Within PBEsol, β-tin nitride is found to have a shear modulus (Hill average) of 32.12 GPa, a Young's modulus (Hill average) of 88.07 GPa, an elastic constant C11 of 143.0 GPa, an elastic constant C12 of 106.4 GPa, an elastic constant C13 of 69.95 GPa and an elastic constant C33 of 256.6 GPa. In experiments on Sn3N4 (γ, spinel, Fd-3m), the shear modulus is 64 GPa (nanoindentation).

In2Al2SbAs3 (Pm) was studied in PET-OMat-S (machine-learned potential), where its shear modulus (Hill average) equals 28.93 GPa, its Young's modulus (Hill average) equals 73.33 GPa, its Poisson's ratio (Hill average) equals 0.267, its Vickers hardness (empirical estimate) equals 4.369 GPa, its longitudinal speed of sound in a polycrystal equals 4.418 km/s and its transverse speed of sound in a polycrystal equals 2.490 km/s.

Hg2SSe (Cm) was studied in PET-OMAD-S (machine-learned potential), where its shear modulus (Hill average) equals 12.98 GPa, its Young's modulus (Hill average) equals 35.98 GPa, its Poisson's ratio (Hill average) equals 0.386, its longitudinal speed of sound in a polycrystal equals 2.980 km/s, its transverse speed of sound in a polycrystal equals 1.284 km/s and its elastic Debye temperature equals 144.0 K.

FeCoMn$_{2}$B$_{4}$ (Pm, monoclinic) was studied in SevenNet-l3i5 (machine-learned potential), where its shear modulus (Hill average) equals 95.92 GPa and its Young's modulus (Hill average) equals 252.9 GPa.

In$_{3}$PSb$_{2}$ (P3m1, trigonal) was studied in PET-MAD-S 1.6 (machine-learned potential), where its shear modulus (Hill average) equals 22.15 GPa, its Young's modulus (Hill average) equals 57.61 GPa, its elastic constant C11 equals 80.15 GPa, its elastic constant C12 equals 31.66 GPa, its elastic constant C13 equals 29.64 GPa and its elastic constant C33 equals 91.17 GPa.

Within PBE, Cd2ZnS3 (I-4m2) is found to have a shear modulus (Hill average) of 20.96 GPa, a Young's modulus (Hill average) of 56.16 GPa, an elastic constant C11 of 91.98 GPa, an elastic constant C12 of 31.17 GPa and an elastic constant C13 of 50.38 GPa.

Within MACE-MPA-0 (machine-learned potential), ScAlO3 (R3c) is found to have a shear modulus (Hill average) of 102.8 GPa, a Young's modulus (Hill average) of 259.0 GPa, an elastic constant C11 of 367.7 GPa, an elastic constant C12 of 159.9 GPa, an elastic constant C13 of 91.52 GPa and an elastic constant C33 of 249.0 GPa. Measurements on ScAlO3 (perovskite, Pnma) find a shear modulus of 140 GPa (isotropic aggregate value).

MnFeNi (I4mm, tetragonal) was studied in MEAM (force field), where its shear modulus (Hill average) equals 53.98 GPa and its Young's modulus (Hill average) equals 145.7 GPa. As measured, MnFeNi (alloy, Fm-3m) has a shear modulus of 76.1 GPa (293 K).

Ge$_{9}$Si$_{5}$ (R3m, rhombohedral) was studied in MACE-MPA-0 (machine-learned potential), where its shear modulus (Hill average) equals 43.02 GPa, its Young's modulus (Hill average) equals 108.5 GPa, its elastic constant C11 equals 141.7 GPa, its elastic constant C12 equals 47.12 GPa, its elastic constant C13 equals 39.21 GPa and its elastic constant C33 equals 146.8 GPa.

WZn$_{3}$ (Pm$\bar{3}$m, cubic) was studied in SevenNet-0 (machine-learned potential), where its shear modulus (Hill average) equals 35.78 GPa, its Young's modulus (Hill average) equals 98.97 GPa, its elastic constant C11 equals 175.3 GPa, its elastic constant C12 equals 124.2 GPa, its elastic constant C44 equals 44.81 GPa and its Poisson's ratio (Hill average) equals 0.383.

Within PBE, InGa2As3 (P63mc) is found to have a shear modulus (Hill average) of 32.00 GPa, a Young's modulus (Hill average) of 80.34 GPa, an elastic constant C11 of 98.76 GPa, an elastic constant C12 of 36.22 GPa, an elastic constant C13 of 24.85 GPa and an elastic constant C33 of 123.9 GPa.

Cs$_{3}$NbO$_{8}$ (I$\bar{4}$2m, tetragonal) was studied in MACE-MPA-0 (machine-learned potential), where its shear modulus (Hill average) equals 12.37 GPa, its Young's modulus (Hill average) equals 32.79 GPa, its elastic constant C11 equals 58.56 GPa, its elastic constant C12 equals 20.75 GPa, its elastic constant C13 equals 17.94 GPa and its elastic constant C33 equals 52.21 GPa.

Within PBE+D3, InTe (R3m) is found to have a shear modulus (Hill average) of 12.16 GPa, a Young's modulus (Hill average) of 30.82 GPa, an energy relative to the P63/mmc structure of -2.09 meV/atom and a Poisson's ratio (Hill average) of 0.267.

Within PBEsol, In$_{2}$GaAlO$_{6}$ (P$\bar{6}$m2, hexagonal) is found to have a shear modulus (Hill average) of 83.30 GPa, a Young's modulus (Hill average) of 218.3 GPa, an elastic constant C11 of 289.4 GPa, an elastic constant C12 of 152.5 GPa and an elastic constant C13 of 136.0 GPa.

Within SevenNet-0 (machine-learned potential), KInF4 (I4/mcm) (remark: doubtful) is found to have a shear modulus (Hill average) of 23.53 GPa, a Young's modulus (Hill average) of 63.60 GPa, an elastic constant C11 of 142.2 GPa, an elastic constant C12 of 51.63 GPa, an elastic constant C13 of 33.88 GPa and an elastic constant C33 of 122.9 GPa.

Within MACE-MPA-0 (machine-learned potential), Pb$_{2}$OS (R$\bar{3}$m, rhombohedral) is found to have a shear modulus (Hill average) of 9.29 GPa, a Young's modulus (Hill average) of 26.69 GPa, an elastic constant C11 of 84.37 GPa, an elastic constant C12 of 74.76 GPa, an elastic constant C13 of 55.72 GPa and an elastic constant C33 of 91.80 GPa.